Compound & Space group & System & Theory & Computed E$_{g}$ [eV] & observed \\
\hline
NbPtS$_{4}$ & P2/m & - & MS-B86bl & 0.00 & - \\
Fe$_{5}$Hg & Cmmm & - & BLYP & 0.00 & - \\
AuGaSe$_{2}$ & P$\bar{4}$m2 & same cell size and shape as AgGaSe$_{2}$ & PBEsol & 0.00 & - \\
LaCoIn$_{5}$ & P4/mmm & - & HSE06 & 0.00 & - \\
Hf$_{2}$Ti$_{2}$IrCu & P4/mmm & (001)-plane biaxial strain: -3.6%, cell clamped out of plane & r²SCAN+SOC & 0.00 & - \\
KBa$_{2}$BiO$_{5}$ & Immm & - & HSE06 & 3.08 & - \\
NaCaPbNbO$_{6}$ & F$\bar{4}$3m & same cell size and shape as NaSrPbNbO$_{6}$ & DD-RSH-CAM & 4.43 & - \\
GaAlO$_{3}$ & R3m & - & HSE06 & 4.80 & GaAlO3 (alloy, R-3c): band gap = 6.45 eV (film, XPS energy-loss onset) \\